Computed values

CdMn2O6Zr (space group R3) by PBEsol => volume 11.1 Å³/atom
ordered W0.5Mo0.5Ru (space group P4/mmm) by PET-OMAD-S (machine-learned potential) => volume 14.4 Å³/atom
Hg3MnSe4 (space group P-42m) by PBEsol => volume 27.4 Å³/atom
AlGdTe2 (space group P1) by r2SCAN => volume 27.3 Å³/atom
Au2LuO6Sc (space group P2/m), +3% (100) biaxial strain by HISS => volume 13.8 Å³/atom
O12Pb3Sr4Zr (space group P-1), +0.8% (010) biaxial strain by r2SCAN => volume 14.6 Å³/atom
Ti3FeIrGa3 (space group P-6) by HSE06 => volume 14.9 Å³/atom
InN2V4Zn (space group P-6m2) by r2SCAN+rVV10+SOC => volume 12.1 Å³/atom
CuHfInIr (space group F-43m) by PET-OMAD-S (machine-learned potential) => volume 16.4 Å³/atom
wurtzite beryllium oxide by r2SCANh => volume 6.8 Å³/atom [lab value: volume = 6.90 Å³/atom (diffraction)]
InSi5 (space group P4/mmm) by optB88-vdW => volume 18.1 Å³/atom
InGa3N3As (space group P3m1) by PBEsol => volume 14.8 Å³/atom
SrSnAs (space group P21/m) by MACE-MPA-0 (machine-learned potential) (remark: doubtful: it relaxed to a cell whose proportions differ from the given one's by over 8%) => volume 28.8 Å³/atom
Hf2N2Zr (space group R-3m) by PBEsol => volume 13.8 Å³/atom
GaN3Sc2 (space group P3m1) by PBEsol => volume 13.3 Å³/atom
Au3Se4V (space group P-43m), -0.75% (110) biaxial strain by PBEsol => volume 26.1 Å³/atom
Cd2Co2Ge (space group P-3m1) by r2SCAN => volume 15.8 Å³/atom
Zr3FeRh2 (space group P4/mmm) by HSE06 (remark: doubtful) => volume 17.6 Å³/atom
AlPd3 (space group I4/mcm) by HSEsol+SOC => volume 14.2 Å³/atom
Ag4CuSi (space group P4/mmm) by HSE06 => volume 18.5 Å³/atom
Zr2TaNbO8F2 (space group P2), +2.25% biaxial strain in the (001) plane by PBEsol => volume 13.5 Å³/atom
Al2SSe3Sn2 (space group Fmm2) by LAK => volume 27.7 Å³/atom
powellite (calcium molybdate), -2% (001) biaxial strain by LDA => volume 11.9 Å³/atom [lab value: unstrained CaMoO4 (I41/a): volume = 12.98 Å³/atom (diffraction)]
ScPtAgIn (space group F-43m) by SCAN => volume 17.8 Å³/atom
F6FeLa (space group Fm-3m), -0.8% (110) biaxial strain by PBEsol => volume 19.1 Å³/atom
CuLa3Se7Sn (space group P6_3), [11-20] axis strained uniaxially by -4.5% by r2SCAN => volume 26.6 Å³/atom
chalcopyrite BCuS2 by LDA => volume 13.5 Å³/atom
rhombohedral graphite (carbon) (space group R-3m), -2.4% (0001) biaxial strain by vdW-DF3-opt2 => volume 8.2 Å³/atom [lab value: unstrained C (R-3m): volume = 8.74 Å³/atom (diffraction)]
GeO6Pt2 (space group C2/m) by r2SCAN+rVV10 => volume 11.4 Å³/atom
Ba2BeN2 (space group I4/mmm), [100] axis strained uniaxially by +1.5% by PBEsol+D3(BJ) => volume 19.3 Å³/atom
Mo2Si6V (space group C222) by PBEsol => volume 13.0 Å³/atom
Ga3Mg3Pt2Zn (space group P-62m) by r2SCAN+SOC => volume 16.2 Å³/atom